| crystal | space group | case | experiment | theory | remark | highest-frequency Γ mode without LO–TO splitting [1/cm] |
|---|---|---|---|---|---|---|
| hexagonal HgScAu<sub>2</sub>Si<sub>2</sub> | P-6m2, No. 187 | (0001)-plane biaxial strain: +1.5% | - | HSE | without LO-TO splitting | 311 |
| tetragonal MgZrZn | P4/nmm, No. 129 | (001)-plane biaxial strain: +2.4% | - | GGA-PBEsol | without LO-TO splitting | 244 |
| D022 VAl<sub>3</sub> | - | +1.6% uniaxial deformation along [100], cell otherwise fixed | - | HSE | without LO-TO splitting | 387 |
| rhombohedral TaBSe | R-3m, No. 166 | - | - | r²SCAN+D3(BJ) | without LO-TO splitting | 663 |
| cubic Mg<sub>2</sub>Si | Fm-3m, No. 225 | (111)-plane biaxial strain: -1% | unstrained Mg2Si (Fm-3m): highest zone-centre phonon 266.9 cm⁻¹ (300 K, infrared-active TO mode) | GGA-PBEsol | without LO-TO splitting | 295 |
| tetragonal CaPd<sub>2</sub>PSi | I4mm, No. 107 | - | - | MACE-MPA-0 (machine-learned potential) | without LO-TO splitting | 380 |
| InAl5As6 | C222 | - | - | PET-OMat-S+D3(BJ) (machine-learned potential) | without LO-TO splitting | 383 |
| tetragonal K<sub>2</sub>CdGeS<sub>4</sub> | I-4, No. 82 | - | - | r²SCAN | without LO-TO splitting | 384 |
| tetragonal CaY<sub>2</sub>Au<sub>3</sub> | P4/mmm, No. 123 | - | - | GGA-PBEsol | without LO-TO splitting | 187 |
| orthorhombic TiGaSi | Cmcm, No. 63 | under 6 GPa pressure | - | HSE | without LO-TO splitting | 425 |
| CsCl-type NiMn | - | - | - | HSE12 | without LO-TO splitting | 258 |
| In2Ga2AsP2Sb | P2 | - | - | SevenNet-l3i5 (machine-learned potential) | without LO-TO splitting | 311 |
| monoclinic N<sub>2</sub>S<sub>3</sub>O<sub>2</sub> | C2/c, No. 15 | under 6 GPa pressure | - | rVV10 | without LO-TO splitting | 1120 |
| rhombohedral Li<sub>2</sub>SnI<sub>6</sub> | R-3, No. 148 | - | - | DFT-LDA | without LO-TO splitting | 281 |
| tetragonal LaMn<sub>2</sub>Si<sub>2</sub> | I4/mmm, No. 139 | - | - | r²SCAN | doubtful; without LO-TO splitting | 355 |
| hexagonal KInO<sub>2</sub> | P6<sub>3</sub>/mmc, No. 194 | (11-20)-plane biaxial strain: +1% | - | r²SCAN | without LO-TO splitting | 510 |
| 3R-CuInO<sub>2</sub> | - | +0.5% uniaxial deformation along [0001] | unstrained CuInO2 (3-layer polytype, R-3m): highest zone-centre phonon 678 cm⁻¹ (powder, Raman) | GGA-PBEsol | without LO-TO splitting | 655 |
| La3P2S | P-3m1 | - | - | GGA-PBEsol | without LO-TO splitting | 267 |
| cubic Mn<sub>4</sub>Pd<sub>4</sub>BiSb<sub>3</sub> | P-43m, No. 215 | - | - | PET-OMat-S (machine-learned potential) | without LO-TO splitting | 193 |
| monoclinic Na<sub>2</sub>ScBiS<sub>4</sub> | P2/m, No. 10 | - | - | MACE-MPA-0 (machine-learned potential) | without LO-TO splitting | 277 |
| cubic MgScPtRh | F-43m, No. 216 | - | - | r²SCAN | without LO-TO splitting | 300 |
| BaMgPdCd | R3m | - | - | DFT-LDA | without LO-TO splitting | 269 |
| tetragonal ordered Ti<sub>0.25</sub>Hf<sub>0.25</sub>Zr<sub>0.5</sub> | P4/mmm, No. 123 | - | - | HISS+SOC | without LO-TO splitting | 183 |
| orthorhombic HfPbGe<sub>2</sub>O<sub>8</sub> | Pmmm, No. 47 | - | - | GGA-PBEsol | without LO-TO splitting | 756 |